chalcopyrite AgAlSe2 / r²SCAN+D3(BJ)-ATM / volume 24.3 A^3/atom [experiment: volume 23.83 Å³/atom (diffraction)]
TiNiGe (P-62m) / HSE06 / volume 13.6 A^3/atom